First-principles data

MgHg4S5 (magnesium mercury sulfide) in I-4m2, tetragonal by MACE-MPA-0 (machine-learned potential) => c44 24.62 GPa, polycrystalline Poisson's ratio ν (Hill average) 0.356, longitudinal acoustic velocity (polycrystalline average) 3.352 km/s, transverse wave speed cT in a polycrystalline solid 1.585 km/s, elastic Debye temperature θD 178.5 K
NbVSiGe in Pmm2, orthorhombic, 10 GPa by DFT-PBEsol => volume per atom 14.1 A^3/atom
CdMn2GeO6 in P-3m1, trigonal by DFT-PBEsol => volume per atom 11.1 A^3/atom
theta-CuGa2 in P4/mmm, +1% uniaxial strain along [110] by DFT-PBE => volume per atom 16.1 A^3/atom; vs observed: unstrained CuGa2 (P4/mmm): volume 15.59 Å³/atom (diffraction)
K3FeAs2O8 in C2/c, monoclinic by PBE+U => volume per atom 15.2 A^3/atom
NbNI, nanosheet by PW91 => vacuum work function 3.64 eV
silicon by DFT-PBE => calculated smallest valence-to-conduction band gap at the same k-point 2.560 eV; vs observed: smallest direct gap 3.4 eV (300 K)
Sc3InAl2N6 (scandium indium aluminum nitride) in Cm, monoclinic, biaxially strained by +1.5% in the (001) plane by DFT-PBEsol => calculated smallest valence-to-conduction band gap at the same k-point 1.167 eV
bcc tin by DFT-PBE (remark: doubtful) => total-energy difference E − E_P63/mmc 66.90 meV per atom
VSiC2 in P3m1 by MACE-MPA-0 (machine-learned potential) => VRH shear modulus G 72.14 GPa, Hill-averaged Young's modulus 188.1 GPa, c11 323.7 GPa, c12 136.9 GPa, c13 108.2 GPa, c33 170.8 GPa
Co3Al in P-6m2 by DFT-PBEsol => net magnetization 0.97 μ_B/atom
intermetallic Pt4AgLiIn2 in P4/mmm, tetragonal by revTPSS => calculated bandgap energy 0.00 eV
Mg3Zn3S5Se in P3m1, trigonal by DFT-PBEsol => crystal density 3.286 g/cc, mean nearest-neighbour distance 2.362 Å, lattice constant a 3.925 Å, unit cell dimension c 19.25 Å, average nearest-neighbor distance at the 4-coordinate Mg site 2.434 Å
intermetallic Ti3TaNb4Ru8 in P4mm, tetragonal, 8 GPa by PBE+SOC => calculated bandgap energy 0.00 eV
Ge2SbAlS5 in P3m1 by HSEsol => calculated smallest valence-to-conduction band gap at the same k-point 0.967 eV
sodium tellurate in Fddd, orthorhombic by SevenNet-l3i5 (machine-learned potential) => formation enthalpy -1.36 eV per atom; vs observed: Na2TeO4 (phase not stated): formation enthalpy -313 kcal/mol (298 K)
Ba2ZrSnO6 (barium zirconium tin oxide) in P4/mmm, tetragonal, biaxially strained by +3% in the (100) plane by DFT-PBEsol (remark: doubtful) => lowest Γ-point phonon frequency excluding acoustic modes (imaginary reported as negative) 31.08 cm^-1
gallium telluride, nanosheet by rSCAN => electron affinity 3.78 eV
orthorhombic tridymite (silica) in C2221, orthorhombic, biaxially strained by -1.6% in the (100) plane by PET-OMat-S (machine-learned potential) => elastic strain energy 2.436 meV per atom, average of the two in-plane principal stresses (tension taken as positive) -1.567 GPa
Al2PAs in P-4m2, tetragonal by PET-OMAD-S+D3(BJ) (machine-learned potential) => VRH shear modulus G 38.18 GPa, Hill-averaged Young's modulus 98.75 GPa, c11 140.1 GPa, c12 36.70 GPa, c13 62.88 GPa, c33 111.5 GPa
RuCo2Ni2Si10 (ruthenium cobalt nickel silicide) in I4mm, tetragonal by DFT-PBEsol => volume per atom 13.1 A^3/atom
Ti2Ni2AlP (titanium nickel aluminum phosphide) in R3m, rhombohedral by DFT (LDA) => formation enthalpy -0.76 eV per atom
GaB3N2As2 in P3m1, trigonal by GFN1-xTB (tight binding) => volume per atom 12.2 A^3/atom
TlGaSeTe in P-3m1, trigonal by optB86b-vdW => formation enthalpy -0.19 eV per atom